Computed values

We ran vdW-DF-C09 on the indium oxide (100) surface (#60) (d_slab = 4.0 Å) and found that its calculated minimum vertical band gap is 0.909 eV. As measured, bulk In2O3 (bixbyite, Ia-3) has a band gap of 2.9 eV (direct). When iron palladium (#187) is calculated with MACE-MPA-0 (machine-learned potential), the elastic stiffness constant C44 is 48.23 GPa, the ν_H is 0.338, the longitudinal wave speed c_L in a polycrystal is 5.081 km s⁻¹, the v_t (polycrystal) is 2.514 km s⁻¹ and the Debye temperature from elastic wave velocities is 347.7 K. We ran PBEsol on a neutral N vacancy defect (site 1 of 8) in GeSi2N4 (#6) (28-atom host supercell, chemical potentials taken from the elemental phases) (remark: doubtful) and found that its ΔE_f is 4.2 eV. We ran PET-OMAD-S (machine-learned potential) on YNb2V4Sn6 (#21) and found that its v_t (polycrystal) is 3.108 km s⁻¹ and its Debye temperature from elastic wave velocities is 384.7 K. When a neutral Sn-on-Ge antisite in Sn2GeSi5 (R3m) (32-atom cell, from the pure elements) is calculated with PBEsol, the ΔE_f is 0.2 eV. We ran LDA on a slab model of the (100) surface of MgAg3 (about 8 Å thick, with calcium in place of the outermost magnesium) and found that its workfunction is 3.7 eV. When the D022-TiGa3 (100) surface (d_slab = 7.5 Å) is calculated with r2SCAN, the calculated bandgap energy is 0.0 eV. When bulk TiGa3 (tetragonal, I4/mmm) is measured, the band gap is 0 eV (a metal, no gap). We ran MS2 on a neutral N interstitial in cobalt(II,III) oxide (#227) (28-site supercell, μ_Co at the Co-rich limit) (remark: doubtful: it includes the strain energy of another functional's geometry) and found that its ΔE_f is 4.4 eV. When TiSnF8 (#65) is calculated with PBE0 (remark: doubtful: it includes the strain energy of another functional's geometry), the mixing energy relative to SnF4 and TiF4 in the I4/mmm structure is 0.773 meV per atom. We ran PBE on the Fe3Ni2 (010) surface (#69) (d_slab = 7.6 Å) and found that its workfunction is 4.7 eV. We ran LDA on Y3BiCl12 (#229) and found that its electron band mass is 0.47 mₑ. When L10 FeNi (#123) is calculated with rSCAN, the net spin moment is 1.7 Bohr magnetons per atom. Experimentally, Fe0.5Ni0.5 (alloy, Fm-3m) has a saturation moment per atom of 1.69 μB (experimental value quoted from Swartzendruber et al.). When a neutral Se interstitial in ordered W0.5Mo0.5SSe (#187) (cell size N_atoms = 24) is calculated with PBE+D3(BJ), the maximum host-atom displacement Δr_max is 0.975 angstrom. When the fluorite cadmium fluoride (110) surface (d_slab = 3.9 Å) is calculated with HSE06@PBE, the calculated minimum vertical band gap is 5.300 eV. Experimentally, bulk CdF2 (Fm-3m) has a smallest direct gap of 8.7 eV. When cadmium thiogallate (#5) is calculated with mBJ, the m_h* (harmonic average over directions) is 0.710 mₑ. Experimentally, CdGa2S4 (I-4) has a hole mass of 0.59 m_e (single crystal, 10 K, analysis of measured exciton spectra). We ran optB88-vdW on the face-centered cubic ruthenium (111) surface (d_slab = 10.9 Å) (remark: doubtful: it includes the strain energy of another functional's geometry) and found that its surface energy σ is 2.6 J m-2. We ran WC+SOC on the (0001) surface of Cu3Ga (P63/mmc) (6.4 Å film) and found that its electronic density of states near the Fermi level (within about 0.2 eV) is 0.436 states/eV per atom. When the Hf2CSi (100) surface (#31) (d_slab = 6.4 Å) is calculated with PBE (remark: doubtful: it includes the strain energy of another functional's geometry), the surface energy σ is 2.1 J m-2. When substitutional Sb on the Se site in iron selenide (#129) (doped with 25% antimony) is calculated with HSEsol (remark: doubtful: the cells may be in different spin or electronic states, so their differences needn't come from the stated change), the total spin moment m_s of the cell is 9.91 Bohr magnetons and the largest on-site spin moment is 2.650 Bohr magnetons. When B1 zirconium nitride is calculated with r2SCAN, the electronic density of states near the Fermi level (within about 0.2 eV) is 0.323 states/eV per atom and the average electron speed at the Fermi level is 10.50 10⁵ m/s. We ran PBE on ordered Ga0.75Al0.25As (#156) and found that its unit-cell parameter a is 4.051 angstrom and its unit-cell parameter c is 13.33 angstrom. When an isolated sheet of BiSbTe3 (#160) (1 layer thick) is calculated with vdW-DF (remark: doubtful: it includes the strain energy of another functional's geometry), the heat of formation is -0.1 eV atom⁻¹. When the (100) surface of Hg2MgSTe2 (Imm2) (6.7 Å film) is calculated with PBE, the VBM depth below vacuum is 5.0 eV. We ran HSE06 on an isolated sheet of ordered In0.5Ga0.5Se (#156) (layer count 2) and found that its calculated bandgap energy is 1.8 eV.